Calculated properties

1. SiSn (P63mc, no. 186): GW (G₀W₀@PBE) calculated minimum direct energy gap 0.579 eV
2. hafnium germanate (P-4m2, no. 115), pressure: 3 GPa: GW (G₀W₀@PBEsol) calculated minimum direct energy gap 2.627 eV
3. HfSi2N4 (I-42d, no. 122): HSE06@PBE calculated minimum direct energy gap 4.571 eV
4. ScNbO4 (Cmmm): DFT-PBE calculated minimum direct energy gap 2.217 eV; vs measured: ScNbO4 (monoclinic wolframite-type, P2/c): band gap = 4.8 eV (powder, UV-vis diffuse reflectance)
5. Pb4ZnSnTe6 (P-3m1, no. 164): PBE0 calculated minimum direct energy gap 1.391 eV
6. Na6S5O (P31m): DFT-PBEsol calculated minimum direct energy gap 1.198 eV
7. SrPbTi2O6 (Fm-3m), -1.5% uniaxial strain along [111]: DFT-PBE calculated minimum direct energy gap 1.850 eV
8. SrCaZr2O6 (Imm2, no. 44): DFT (LDA) calculated minimum direct energy gap 3.686 eV
9. ilmenite-type magnesium metastannate: DFT-HSE06 calculated minimum direct energy gap 4.665 eV
10. Sc4InN5 (Immm, no. 71), +2.4% strain along the [001] axis, no transverse cell relaxation: PBE0 calculated minimum direct energy gap 2.542 eV
11. GeSi3O8 (C2/m), +2.25% biaxial strain in the (010) plane: DFT-PBE calculated minimum direct energy gap 3.397 eV
12. Mg2TeS (P4/mmm, no. 123): DFT-PBE calculated minimum direct energy gap 1.223 eV
13. Mg4SeTe3 (P-4m2), +1.5% biaxial strain in the (100) plane, other dimensions held: DFT-PBEsol calculated minimum direct energy gap 1.961 eV
14. WO3 (Pm-3m), -2% biaxial strain in the (110) plane: HSE06@PBE calculated minimum direct energy gap 3.031 eV; vs measured: unstrained WO3 (P21/c): smallest direct gap = 3.5 eV (direct optical gap, photoelectrochemical)
15. CuAu-I ordered InGaAs2 (P-4m2): r2SCANh calculated minimum direct energy gap 0.499 eV; vs measured: Ga0.5In0.5As (alloy, F-43m): band gap = 0.75 eV
16. Ga3Al3NP5 (Cm, no. 8), +3% strain along the [010] axis, no transverse cell relaxation: DFT-PBEsol (remark: doubtful: the gap is so narrow that the bands may be crossed or inverted) calculated minimum direct energy gap 0.054 eV
17. K2SbNbO6 (P4/mmm): DFT-PBEsol calculated minimum direct energy gap 1.326 eV
18. In2PAs (I-42d, no. 122): TASK calculated minimum direct energy gap 1.236 eV
19. titanium orthosilicate (P-6m2, no. 187), -0.5% [11-20] uniaxial strain: DFT (LDA) calculated minimum direct energy gap 4.004 eV
20. β-strontium bromide (Fm-3m, no. 225): DFT-PBE calculated minimum direct energy gap 4.530 eV
21. InGaAlN3 (P3m1), +2.4% uniaxial strain along [0001]: WC calculated minimum direct energy gap 0.625 eV
22. SrCdS2O8 (Amm2): DFT-PBEsol calculated minimum direct energy gap 3.340 eV
23. GaAlAsSb (R3m), at 2 GPa: PBE0@PBE calculated minimum direct energy gap 1.627 eV
24. cubic lanthanum cobaltite, pressure: 10 GPa: HSEsol calculated minimum direct energy gap 2.453 eV; vs measured: LaCoO3 (perovskite, R-3c) at ambient pressure: band gap = 0.5 eV (low-spin state, t2g to eg gap)
25. zinc selenide, -3% (001) biaxial strain: DFT-r2SCAN calculated minimum direct energy gap 1.922 eV; vs measured: unstrained ZnSe (cubic, F-43m): band gap = 2.8 eV
26. InGa2AlP4 (Pm, no. 6), +2% strain along the [001] axis, no transverse cell relaxation: DFT (LDA) calculated minimum direct energy gap 0.994 eV
27. Al2TaNbO8 (Cm, no. 8), -4.5% [010] uniaxial strain: DFT-PBEsol calculated minimum direct energy gap 3.912 eV
28. BaB2S4 (Cc, no. 9), +2.4% equibiaxial strain in (100), other strain components zero: HSE06@PBE calculated minimum direct energy gap 3.791 eV
29. CsTlSnF6 (P3m1): GW (G₀W₀@PBE) calculated minimum direct energy gap 8.320 eV
30. SbBN2 (P-3m1), +4.5% uniaxial strain along [0001], other dimensions held: HSE06@PBE calculated minimum direct energy gap 2.701 eV
31. h-boron nitride (P63/mmc, no. 194), +3% equibiaxial strain in (0001), other strain components zero: HSE06@PBE calculated minimum direct energy gap 4.585 eV; vs measured: BN (hexagonal layered, P63/mmc): smallest direct gap = 6.36 eV (film, 300 K, photocurrent excitation spectroscopy)
32. Ge2Sc2Te5 (P-3m1), +3% uniaxial strain along [1-100], other dimensions held: DFT (LDA) calculated minimum direct energy gap 0.589 eV